Computed values

GeSb2Se4, 2D form by DFT-PBEsol (remark: doubtful) -> electron affinity 5.53 eV
AlAgO2 [R3m, No. 160], at 4.5 GPa by PBE+D3(BJ) -> electron band mass 0.35 m0
NbHfO4 [Pmmn, No. 59] by r2SCAN+rVV10 (remark: doubtful: the average over energy may be far from the value at the Fermi level itself, and can even change the other way) -> density of electronic states g(E) within roughly 0.4 eV on either side of the Fermi level 0.511 states/eV per atom
Pd3CoGeSi3 [Pm, No. 6], at 4 GPa by DFT-PBE -> mean atomic volume 14.2 Å^3/atom
rhombohedral Al4C3 [R-3m, No. 166], +1% uniaxial strain along [0001] by DFT-PBEsol -> mean atomic volume 11.6 Å^3/atom; vs expt.: unstrained Al4C3 (R-3m): volume 11.42 Å³/atom (diffraction)
In2SnV3O8 [Cc] by PBE+U -> lattice parameter a 6.287 Å, lattice constant b 10.83 Å, c lattice constant 10.64 Å, angle β between the conventional lattice vectors a and c 90.20 degrees
TiSiC2 [R3m, No. 160], -2% biaxial strain in the (0001) plane by DFT-r2SCAN (remark: doubtful) -> hole eff. mass (directional harmonic avg.) 1.380 m0
Ni3PdGe2Si2 [Pm, No. 6] by SevenNet-0 (machine-learned potential) -> enthalpy of formation -0.41 eV atom⁻¹